We ran r2SCAN+rVV10 on manganese vanadium telluride (MnVTe4) (space group No. 10) and found that its mean atomic volume is 26.7 Å³/atom.
Experimentally, YAuSn (P63mc) has a volume of 22.87 Å³/atom (diffraction). When the Y-Au-Sn compound YAuSn (space group No. 186) is calculated with r2SCAN meta-GGA, the mean atomic volume is 23.5 Å³/atom.
We ran r2SCAN+rVV10 on Ba2IrCuN (space group P4/mmm) and found that its mean atomic volume is 24.3 Å³/atom.
We ran r2SCAN+rVV10 on CsLaSiS4 (space group No. 11) and found that its mean atomic volume is 27.7 Å³/atom.
When potassium thallium indium chloride (K2TlInCl6) (space group No. 146) is calculated with r2SCAN+rVV10, the mean atomic volume is 31.0 Å³/atom.
When C15H14O2S (space group No. 2) is calculated with r2SCAN+rVV10, the mean atomic volume is 9.3 Å³/atom.
We ran r2SCAN+U on Ba2FeAs2O6 (space group No. 12) and found that its mean atomic volume is 18.1 Å³/atom.
We ran r2SCAN+rVV10 on C18H13Br (space group No. 2) and found that its mean atomic volume is 10.2 Å³/atom.
When Y8ZnTe4Se3 (space group No. 166) is calculated with r2SCAN+rVV10, the mean atomic volume is 26.6 Å³/atom.
We ran r2SCAN meta-GGA on the La-Pd-Pt compound LaPd10Pt2 (space group No. 69) and found that its mean atomic volume is 16.7 Å³/atom.
When the Zr-Ni-Zn compound ZrNi15Zn4 (space group No. 123) is calculated with r2SCAN meta-GGA, the mean atomic volume is 11.4 Å³/atom.
When SrCu2GeSe4 (space group No. 40) is calculated with r2SCAN meta-GGA, the mean atomic volume is 23.9 Å³/atom.
We ran r2SCAN meta-GGA on Pd3Se (space group Cmcm) and found that its mean atomic volume is 16.0 Å³/atom.
When the Ba-Mg-Zn-Ga compound BaMg2ZnGa (space group No. 107) is calculated with r2SCAN meta-GGA, the mean atomic volume is 25.9 Å³/atom.
When thallium bromide (Tl5Br6) (space group No. 12) is calculated with r2SCAN+rVV10, the mean atomic volume is 36.0 Å³/atom.
We ran r2SCAN meta-GGA on Ba2Rh4Sb3As (space group No. 115) and found that its mean atomic volume is 22.5 Å³/atom.
When the Ba-Ca-Pd compound Ba2CaPd2 (space group No. 71) is calculated with r2SCAN meta-GGA, the mean atomic volume is 32.7 Å³/atom.
In experiments on CsB5O8 (Pbca), the volume is 14.02 Å³/atom (diffraction). When alpha-caesium pentaborate is calculated with r2SCAN meta-GGA, the mean atomic volume is 12.6 Å³/atom.
When zirconium indium carbide (Zr5In2C3) (space group No. 166) is calculated with r2SCAN meta-GGA, the mean atomic volume is 17.3 Å³/atom.
When La3Ti2O4N3 (space group No. 71) is calculated with r2SCAN meta-GGA, the mean atomic volume is 13.3 Å³/atom.
When radium samarium rhenium oxide (Ra2SmReO6) (space group No. 225) is calculated with r2SCAN meta-GGA, the mean atomic volume is 15.7 Å³/atom.
We ran r2SCAN+U on Tl3V2F7 (space group I4/mmm) and found that its mean atomic volume is 16.1 Å³/atom.
When barium bismuth sulfide (Ba2BiS3) (space group No. 71) is calculated with r2SCAN+rVV10, the mean atomic volume is 29.9 Å³/atom.
When the Zr-Ir-Al compound Zr2IrAl (space group No. 11) is calculated with r2SCAN meta-GGA, the mean atomic volume is 19.1 Å³/atom.